Computed values

Within optB86b-vdW on r2SCAN geometries, Li dissolved in TiN (titanium nitride) in Fm-3m (chemical-potential range limited by precipitation of the pure elements or by vacancies forming spontaneously, without other compounds as competing phases) (remark: not checked against measurements) is found to have an equilibrium activation energy for diffusion by the interstitial mechanism, relative to its most stable site (Ti-rich limit) of 5.13 eV and an equilibrium activation energy for diffusion by the interstitial mechanism, relative to its most stable site (N-rich limit) of 7.65 eV.
Within DD-r2SCAN, a pair made of O incorporated on the As sublattice and a vacancy on the Ga sublattice (OAs–VGa) in ZB gallium arsenide (global-minimum configuration found for each charge state) is found to have a minimum principal component of the elastic dipole tensor, charge state -2, Fermi level at the valence band maximum (positive for expansion) of -17.2 eV, a middle principal elastic dipole moment at charge -2, Fermi level at VBM (sign convention: positive expands the crystal) of -17.2 eV and a highest principal component of the elastic dipole tensor, P_max (charge state -2, Fermi level at the valence band maximum, positive for expansion of the host) of -8.8 eV.
Within DD-RSH-CAM, Mg incorporated on the Al sublattice (MgAl) in Al7BN8 in Cm (ordered compound, not a random alloy, Wyckoff site 4b, 4 × N at d_avg = 1.90 Å) (remark: this method missed its lab check) is found to have a (+3/+2) defect level above the top of the valence band of 0.33 eV, a (+3/+2) defect level below the bottom of the conduction band of 5.58 eV, a (+2/+1) defect level above the top of the valence band of 1.68 eV, a (+2/+1) defect level below the bottom of the conduction band of 4.24 eV, a (+1/-1) defect level above the top of the valence band of 1.80 eV and a (+1/-1) defect level below the bottom of the conduction band of 4.11 eV.
Within r2SCAN on r2SCAN+rVV10 geometries, a free-standing Hf0.5Zr0.5O2 slab (parent phase: polar orthorhombic Pca21, orientation: (111), cation layers: 5) (polar axis along c, alternating Hf and Zr planes, 2 H2O adsorbed per 45 Å² surface cell on each side) (remark: not checked against measurements; sensitive to the arrangement of H) is found to have an electron potential energy in vacuum outside the positive polar surface minus that outside the negative one of -1.44 eV.
Within r2SCAN+rVV10//rev-vdW-DF2, the reaction CH3CH2C* → CH3CHC* + H* on Si-terminated ZrSi2(021) (axes c < a < b) (remark: the same calculation in rev-vdW-DF2 missed its lab check) is found to have a barrier height from the adsorbed reactant to the transition state of 0.91 eV.
Bi incorporated on the Si sublattice (BiSi) in beta-silicon nitride in P63/m (charge -1, atom: N with 2 Si at 1.62 Å, 1.8 Å from the defect) was studied in HSE06 ΔSCF on r2SCAN geometries (remark: such values missed their lab check), where its N 1s binding energy shift with respect to the corresponding site in the pristine bulk equals -3.12 eV and its ΔEB(N 1s) relative to the perfect-crystal N site average equals -3.43 eV.
HF adsorbed on OH-terminated 4H-SiC(0001), with one OH on each top Si atom (non-dissociative adsorption, θ = 1.02 nm⁻²) was studied in RPA+rSE@PBEsol//r2SCAN+rVV10 (remark: not checked against measurements; an idealized termination), where its E_ads (negative for stable adsorption) equals -0.46 eV.
Within ωB97M-V without VV10//ωB97X-D3(BJ), gaseous Cr(acac)2 (name: bis(acetylacetonato)chromium) (remark: not checked against measurements) is found to have a static isotropic electronic polarizability α_iso of 25.6 Å³.
Within ωB97M-V//ωB97X-D3(BJ), the reaction MoO2(OH)2(g) → MoO2(OH)(g) + OH(g) (remark: not checked against measurements) is found to have a bond cleavage energy at 0 K of 4.53 eV.
Within optB88-vdW//r2SCAN+rVV10, the reaction [C4H9O3P]H* + MoF6 → [C4H9O3P]MoF5* + HF at a full inhibitor layer of butylphosphonic acid (bound by BuPO3H2 + OH* → PC4H10O3* + H2O; 3.4 per nm²), less one molecule per cell, on amorphous SiO2 with 4.1 OH/nm² (1.45 nm² surface unit cell) (remark: not checked against measurements; one patch of a glass that a learned potential made; the separated products may be too high; the slab has a lower form) is found to have a ΔE_rxn (separated reactants → separated products) of 0.10 eV.
An O atom (neighbours In at 2.08 Å (which has 3 O), In at 2.12 Å (5 O), In at 2.29 Å (6 O); 2.53 Å from the defect) at an O vacancy (charge +1; the missing O was bonded to 4 In; nearest metals In at 1.7 Å, In at 2.4 Å, In at 2.5 Å, In at 2.8 Å and Zn at 3.6 Å) in amorphous In-Zn oxide (In:Zn = 2:1) was studied in DFT (r2SCAN) (remark: a learned potential made the glass; it may ionize in a larger cell; this form is never the stable one in HSE06), where its site-projected s spin magnetisation (PAW sphere) equals 0.003 electrons and its p component of the local spin magnetization in the PAW sphere equals 0.061 electrons.
rock-salt mercury telluride (at the r2SCAN equilibrium geometry) was studied in HSE06 + Boltzmann transport with a constant mean free path (remark: not checked against measurements; without dispersion, so weakly bound layers or chains may lie too far apart; the lattice has imaginary phonons at 295 K in one or more functionals), where its transverse orbital magnetoresistance Δρ/ρ at Bλ = 100 T nm (averaged over three axes) equals 1.2 %, its transverse orbital magnetoresistance Δρ/ρ at Bλ = 1000 T nm (averaged over three axes) equals 50 %, its orbital LMR at B × MFP = 100 T nm (mean of three axes) equals 0.41 % and its orbital LMR at B × MFP = 1000 T nm (mean of three axes) equals 6.6 %.
Within HSE06 on r2SCAN geometries, a Ga atom (with a share of the trapped electrons; neighbours O at 1.89, 1.93 and 1.98 Å; nearest metal Ga at 2.59 Å; 1.46 Å from the defect) at an O vacancy (charge 0; the missing O was bonded to 1 In and 2 Ga; nearest metals Ga at 1.5 Å, Ga at 1.5 Å, In at 2.3 Å, Ga at 2.7 Å and Ga at 3.5 Å) in a-InGaZnO (In:Ga:Zn = 2:3:1) (remark: such values missed their lab check; a learned potential made the glass) is found to have a ⁷¹Ga NMR quadrupolar coupling parameter C_Q of -21.1 MHz and an EFG asymmetry parameter η of 0.38.
Within DD-PBE0 on HSE06 geometries, a pair made of substitutional Au and an interstitial F atom (Au_Si–F_i) in diamond cubic silicon in Fd-3m (charge +1, spin 1/2, about Cs symmetry, nucleus: Si with 3 Si at 2.34 Å and 1 Au at 2.46 Å, with the most spin) is found to have a net spin within the atom's Voronoi cell of 0.260 electrons.
the elementary step AlHCl2* → AlCl2* + H* on the Al-terminated (110) surface of γ-TiAl was studied in RPBE//rev-vdW-DF2 (remark: this method puts whole depositions too far uphill), where its reaction energy with each species adsorbed separately equals -0.38 eV.
Within ωB97M-V//ωB97X-D3(BJ), AsCl2(NCO)⁻(g) → AsCl2(g) + NCO⁻(g) (remark: not checked against measurements) is found to have a dissociation energy at 0 K of 1.60 eV.
Substitutional Fe (FeMo) in body-centered cubic molybdenum was studied in DFT (r2SCAN) (remark: the same calculation in PBEsol missed its lab check), where its elastic dipole P, with Pij = P δij (positive for expansion of the host) equals -4.9 eV.
MoOI4 on (110)-oriented tetragonal MoSi2 with a mixed Mo/Si terminating layer was studied in optB88-vdW//rev-vdW-DF2 (remark: the same calculation in rev-vdW-DF2 missed its lab check on binding energies), where its Gibbs free energy change on adsorption (harmonic) at 200 °C and 10 Pa equals -4.86 eV, its Gibbs free energy change on adsorption (harmonic) at 300 °C and 10 Pa equals -4.54 eV and its Gibbs free energy change on adsorption (harmonic) at 400 °C and 10 Pa equals -4.24 eV.
Within HSE06 on r2SCAN geometries, an O atom (neighbours Ga at 1.86 Å (which has 5 O), Zn at 2.08 Å (5 O), In at 2.25 Å (5 O); 3.36 Å from the defect) at an O vacancy holding one H (charge -1; as H on metal; the missing O was bonded to 3 In and 1 Ga; nearest metals Zn at 1.4 Å, In at 1.8 Å, In at 2.3 Å, Ga at 3.0 Å and Ga at 3.5 Å) in InGaZnO4 in a low-density amorphous state at 5.53 g/cm³ (remark: such values missed their lab check; a learned potential made the glass; metals trap two of the electrons, and in HSE06 such forms are almost never as stable as charge +1; includes a lasting rearrangement of the glass) is found to have a NQCC C_Q for ¹⁷O of 5.28 MHz and an EFG asymmetry parameter η of 0.78.
Within r2SCAN+rVV10, one N2 molecule in amorphous SiBCN containing 8 atomic percent hydrogen (modeled as Si28B24N54C8H10) (static structure, most stable location in one simulation box, center-to-nearest-atom distance in undisturbed glass: 3 Å, shortest contact: N···H 2.62 Å) (remark: the glass is a bond-switching model; for the intact gas, which may also react with the glass) is found to have an ω_harm of the guest (highest mode, fixed host) of 2500 1/cm, a harmonic vibrational frequency of the guest's 2nd highest mode with the glass atoms frozen of 140 1/cm, a harmonic vibrational frequency of the guest's 3rd highest mode with the glass atoms frozen of 130 1/cm, a 4th highest harmonic normal-mode frequency of the gas species with the glass network fixed of 110 1/cm, a 5th highest harmonic normal-mode frequency of the gas species with the glass network fixed of 90 1/cm and a 6th highest harmonic normal-mode frequency of the gas species with the glass network fixed of 60 1/cm.
Within DFT (r2SCAN), In incorporated on the W sublattice (InW) in WSi2 (tungsten disilicide) in I4/mmm (remark: not checked against measurements; may not be converged with the cell's size) is found to have an In impurity formation energy, referenced to bulk In and bulk W of 5.53 eV.
Hf substituting for Ta in amorphous Ru50Ta50 (site average) was studied in DFT (r2SCAN) (remark: a learned potential made the glass), where its q_Bader(Hf) equals 1.44 e, its volume of the Bader basin of Hf equals 13.2 Å³, its local magnetic moment of Hf equals 0.0 μ_B and its distance between Hf and the closest atom equals 2.68 angstrom.
oxygen vacancy in 2:1:1 amorphous In-Ga-Zn oxide (In:Ga:Zn cation ratio) (Fermi energy at EC, chemical potential set by ½O2) was studied in DD-PBE0 (remark: a learned potential made the glass; not checked against measurements), where its standard deviation over samples of the formation energy at the most stable site, charge +2 equals 0.14 eV and its standard deviation over samples of the formation energy at the most stable site, charge 0 equals 0.26 eV.
Within transition-state theory on RPBE with r2SCAN+rVV10's prefactor, an W monomer on W(100) (remark: the same calculation in r2SCAN+rVV10 missed its lab check on barriers; probably depends on the cell's size; the prefactor is assumed, and may be tenfold off) is found to have a per-path rate constant for adatom exchange with a surface atom at 25 °C of 1.9e-23 s⁻¹, a per-path rate constant for adatom exchange with a surface atom at 100 °C of 2.2e-16 s⁻¹, a per-path rate constant for adatom exchange with a surface atom at 250 °C of 2.5e-08 s⁻¹ and a per-path rate constant for adatom exchange with a surface atom at 400 °C of 0.00072 s⁻¹.
Within transition-state theory on rev-vdW-DF2//r2SCAN+rVV10, the reaction aniline → NHPh* + H* (by N-H scission) on Ru(10-10) (clean surface) (0.92 nm² periodic slab, gas held at 10 Pa) (remark: this method missed its lab check on sticking probabilities; its electronic state is in doubt; r2SCAN+rVV10's magnetism here may be an artefact; with estimated vibrations) is found to have a log10(net TOF / s⁻¹) at 150 °C, without competing reactions of 4.0, a log10(net TOF / s⁻¹) at 250 °C, without competing reactions of 4.4, a log10(net TOF / s⁻¹) at 350 °C, without competing reactions of 4.3 and a log10(net TOF / s⁻¹) at 450 °C, without competing reactions of 4.3.
Within r2SCAN + spin-orbit coupling + Boltzmann transport with a constant mean free path, Ca2Ir2Si in C2/c (structure optimized with r2SCAN, axes chosen so that a > c > b) (remark: the same calculation in r2SCAN missed its lab check; so anisotropic that a polycrystal's value can lie far from the mean) is found to have an apparent Hall density at T = 295 K based on the magnitude of the average RH of 2.29 ×10²² cm⁻³ and a μ_Hall/ℓ (T = 295 K, MFP ℓ in nm) of 0.614 cm²/Vs.
Within harmonic transition-state theory on r2SCAN+rVV10//rev-vdW-DF2, the reaction TaBr2* → TaBr* + Br* on Al-terminated Al3Ta(110) (remark: the same calculation in rev-vdW-DF2 missed its lab check on barriers) is found to have a log10 kf(200 °C) in s⁻¹ of 4.5, a log10 kf(300 °C) in s⁻¹ of 5.9, a log10 kf(400 °C) in s⁻¹ of 6.8 and a log10 of the site-normalized backward rate constant in s⁻¹ at unit coverages, 300 °C of 9.5.
Within ωB97X-D3(BJ), vapor-phase HCHO addition to MoO2I2 producing Mo(HCOO)(OH)I2 is found to have a H···C separation in the product after cleavage of this bond of 3.52 angstrom, a Mayer bond index for the cleaved H-C bond in the product of 0.00, a length of the newly formed H–O bond in the product of 0.97 angstrom, a MBO of the newly formed H–O bond in the product of 0.93, a length of the newly formed C–O bond in the product of 1.24 angstrom and a MBO of the newly formed C–O bond in the product of 1.52.
CaCo2Si2 in I4/mmm was studied in RPBE, where its lattice parameter a equals 3.9273 angstrom and its unit-cell edge length c equals 10.0031 angstrom. Experiment gives it a = 3.916, c = 9.918 Å (X-ray diffraction).
The removal of one surface atom as ZrF4(g) on fluorinated monoclinic-phase ZrO2(-111) in a rearranged configuration carrying F, with O atoms replaced at an areal density of 3.0 nm⁻², each by 2 F (surface unit cell of 1.33 nm²) was studied in RPBE//r2SCAN+rVV10 (remark: not checked against measurements; a rebuilt layer, which a real surface needn't reach; an upper bound), where its E_rem, lowest value among the sites found, any ligands sourced from the surface equals 0.13 eV.
Within harmonic transition-state theory on r2SCAN+rVV10//rev-vdW-DF2, the formation of RhCl* and PF3* from RhCl(PF3)* on rhodium (111) precovered with CO at an areal density of 4.0 × 10¹⁴ cm⁻² (1.01 nm² surface supercell) (remark: the same calculation in rev-vdW-DF2 missed its lab check on clean surfaces' barriers; the slab's lower magnetic state isn't used) is found to have a log10 kf(200 °C) in s⁻¹ of 6.8, a log10 kf(300 °C) in s⁻¹ of 7.8, a log10 kf(400 °C) in s⁻¹ of 8.5 and a log10 of the site-normalized backward rate constant in s⁻¹ at unit coverages, 300 °C of 7.0.
Li2PdIn in F-43m (r2SCAN structure) was studied in hybrid DFT (HSE06), where its vF (Fermi-surface average) equals 11.1 ×10⁵ m/s.